DFT results

revTPSS predicts that ZrTaAlC (P6₃mc, #186) has an energy of formation of -0.70 eV per atom.
r2SCAN predicts that Li₂InAlSe₂S₂ (C2, #5) has a mean electronic relative permittivity of 4.672 and a long-wavelength refractive index (mean over directions) of 2.162.
r2SCAN-L predicts that Pb₄CdS₃Se₂ (I4mm, #107) has an energy of formation of -0.67 eV per atom.
r2SCAN gives Li₂CdSnS₃Se (Cm, #8) an energy of formation of -1.00 eV per atom.
HSE06 predicts that In₄BSb₅ (Imm2, #44) has an energy of formation of 0.00 eV per atom.
HSE06 predicts that MgCdZnSe₃ (P3m1, #156) has an energy of formation of -1.00 eV per atom.
PBEsol predicts that Pb₆SSe₅ (C2/m, #12) (+1% equibiaxial strain in (100), other strain components zero) has a lowest optical phonon at the zone centre (negative if imaginary) of 26.90 cm⁻¹.
AM05 gives Sn₃Ge₁₁ (R3m, #160) a density of states within about 0.4 eV of the Fermi level of 0.064 states/eV per atom.
PBEsol gives AuIn₂ (Fm-3m, #225) (uniaxial strain ∥ [111]: -1.6%) a volume of 23.2 Å³ per atom. Measurements on unstrained AuIn2 (Fm-3m) find a volume of 22.91 Å³/atom (diffraction).
LDA predicts that SrAu₂Te₂ (P-3m1, #164) has an energy of formation of -0.65 eV per atom.
HSE06 gives Zn₂PCl₂ (C2/m, #12) a theoretical smallest direct gap of 3.609 eV.
r2SCAN gives Sr₄AsBiO (I4mm, #107) a lowest optical phonon at the zone centre (negative if imaginary) of 62.10 cm⁻¹, a mean electronic relative permittivity of 7.353 and a long-wavelength refractive index (mean over directions) of 2.712.
PBEsol predicts that In₂Al₂AsBi₃ (P3m1, #156) has a theoretical band gap of 0.00 eV.
vdW-DF-C09 gives Sc₂Hf₂O₅Se₂ (I4/mmm, #139) (remark: doubtful: it includes the strain energy of another functional's geometry) an energy of formation of -3.08 eV per atom.
LDA gives SiP (P-3m1) (-1% biaxial strain in the (0001) plane) a volume of 19.4 Å³ per atom. Experiment gives unstrained SiP (Cmc21) a volume of 20.64 Å³/atom (293 K, diffraction).
r2SCAN predicts that dihafnium silicide (I4/mcm, #140) (remark: without LO-TO splitting) has a top optical phonon of 348 cm⁻¹.
PBEsol gives FeMn (Pm-3m, #221) a density of states within about 0.2 eV of the Fermi level of 1.145 states/eV per atom, a mean Fermi velocity of 3.070 10⁵ m/s, a spin polarisation near the Fermi level of 50.21 % and a largest spin moment on one atom of 1.616 μB.
vdW-DF3-opt1 predicts that In₄TeSe₂S (Cm, #8) has a mean electron mass of 0.09 electron masses.
HSE06 predicts that Y₂Co₄AlGa₃ (Amm2, #38) (at the lattice parameters of Y₂Rh₄AlGa₃) has a density of states within about 0.2 eV of the Fermi level of 0.361 states/eV per atom.
r2SCAN+rVV10 gives Zr3WSSe7 (Pm) a mean distance from the Zr site to its 6 nearest neighbours of 2.673 Å.
r2SCAN+rVV10 predicts that Ca₂RhN₂ (I4/mmm, #139) has an energy of formation of -0.78 eV per atom.
PBEsol gives ZrPt₇ (Fm-3m, #225) a Poisson's ratio (Hill average) of 0.364, a longitudinal speed of sound in a polycrystal of 4.351 km/s, a transverse speed of sound in a polycrystal of 2.009 km/s and an elastic Debye temperature of 270.2 K.
PET-OMat-S (machine-learned potential) gives BaYSb (P4/nmm, #129) an elastic constant C44 of 12.24 GPa, a Poisson's ratio (Hill average) of 0.280, a longitudinal speed of sound in a polycrystal of 3.105 km/s, a transverse speed of sound in a polycrystal of 1.716 km/s and an elastic Debye temperature of 171.5 K.
r2SCAN gives BaPdAg₂ (R-3m, #166) a density of states within about 0.2 eV of the Fermi level of 0.446 states/eV per atom, a mean Fermi velocity of 6.030 10⁵ m/s, a Drude plasma energy (mean over directions) of 4.517 eV, a Drude plasma energy (in the basal plane) of 5.102 eV, a Drude plasma energy (along c) of 3.025 eV and a resistivity times mean free path, ρλ (mean over directions) of 17.82 10⁻¹⁶ Ω m².
rev-vdW-DF2 predicts that Ca2PdAl3 (R-3m) has an energy of formation of -0.56 eV per atom.
SevenNet-0+D3(BJ) (machine-learned potential) gives magnesium silicide (Fm-3m, #225) a volume of 20.6 Å³ per atom. In experiments on it, the volume is 21.22 Å³/atom (diffraction).
PBEsol+D3(BJ) gives Mg₂Cd₃S₄Se (R3m, #160) a mean electron mass of 0.15 electron masses.
PET-OMat-S+D3(BJ) (machine-learned potential) predicts that gallium(III) phosphide (P4₂/mnm, #136) has a highest zone-centre vibration of the computed cell of 396.1 cm⁻¹.
PBEsol predicts that Ta₂W₃Ru₂ (R-3m, #166) (remark: without LO-TO splitting) has a top optical phonon of 203 cm⁻¹.
PET-MAD-S 1.6+D3(BJ) (machine-learned potential) gives Rb3GaF6 (P-1) a volume of 17.8 Å³ per atom.
PET-OMAD-S (machine-learned potential) gives Ba₂AgP (R-3m, #166) an energy of formation of -0.58 eV per atom.
WC predicts that GaAl₆N₃As₄ (R3m, #160) has a theoretical band gap of 0.00 eV.